Simulation summary

According to PBEsol, CsRbMg3SiAs4 [P2, #3] has an atomic volume of 27.0 Å³ per atom.
According to MACE-MPA-0 (machine-learned potential), C54 titanium disilicide (under biaxial strain of -1.2% in the (001) plane) has an atomic volume of 13.7 Å³ per atom. In the lab, unstrained TiSi2 (Fddd) shows a volume of 14.14 Å³/atom (diffraction).
At the SevenNet-0 (machine-learned potential) level, intermetallic Ir5Ni [P4/mmm, #123] shows an atomic volume of 13.9 Å³ per atom.
According to PBEsol, the strontium magnesium nitride SrMg2N2 [P-3m1, #164] has an atomic volume of 14.3 Å³ per atom.
At the PBEsol level, discandium trisulfide [C2/m, #12] shows an atomic volume of 20.4 Å³ per atom.
According to r2SCAN, intermetallic Au2Al3 [P-3m1, #164] has an atomic volume of 17.7 Å³ per atom.
According to r2SCAN, In6NP5 [Pmm2] has an atomic volume of 23.8 Å³ per atom.
At the r2SCAN level, Cd3BeN2O [P4/mmm] shows an atomic volume of 13.0 Å³ per atom.
According to PBEsol, TiPdGe [F-43m] has an atomic volume of 17.0 Å³ per atom. In the lab, TiPdGe (P-62m) shows a volume of 15.52 Å³/atom (293 K, diffraction).
At the r²SCAN-L level, wurtzite carborundum (under biaxial strain of +1.6% in the (11-20) plane) shows an atomic volume of 10.6 Å³ per atom. In experiments on unstrained SiC (P63mc), the volume is 10.34 Å³/atom (diffraction).
According to r2SCAN, intermetallic RuPt3 [P4/mmm, #123] has an atomic volume of 14.9 Å³ per atom.
At the rVV10 level, Ge2Y2S5 [P-3m1, #164] shows an atomic volume of 23.7 Å³ per atom.
At the PET-OMat-S (machine-learned potential) level, Ca2AgCd [P4/mmm] shows an atomic volume of 27.3 Å³ per atom.
At the HSE06 level, Cs2TlInF6 [Fm-3m] shows an atomic volume of 21.8 Å³ per atom.
According to AM05, ordered Sr0.5Ca0.5O [P4/mmm, #123] has an atomic volume of 15.4 Å³ per atom.
At the r2SCAN level, CoPdNi4 [Cmmm] (+1.5% biaxial strain in the (001) plane) shows an atomic volume of 11.5 Å³ per atom.
At the PBEsol level, intermetallic Ca2Sn3Zn [P1, #1] shows an atomic volume of 25.3 Å³ per atom.
At the r²SCAN+rVV10 level, Bi2S2Se [R3m] shows an atomic volume of 27.1 Å³ per atom.
According to r2SCAN, LN-type zinc tin trioxide (under biaxial strain of +3% in the (11-20) plane) has an atomic volume of 11.6 Å³ per atom.
According to HISS+SOC, indium antimony telluride [Immm, #71] (at a pressure of 2 GPa) has an atomic volume of 27.8 Å³ per atom.
At the r2SCAN level, intermetallic Nb2Al3 [Fdd2, #43] shows an atomic volume of 16.3 Å³ per atom.
According to HSE06, La3PSe2 [C2/m, #12] has an atomic volume of 27.9 Å³ per atom.
At the LDA level, ScZn2Si [P4/mmm] shows an atomic volume of 14.8 Å³ per atom.
According to PBEsol, intermetallic Mo5W [P4/mmm, #123] has an atomic volume of 15.4 Å³ per atom.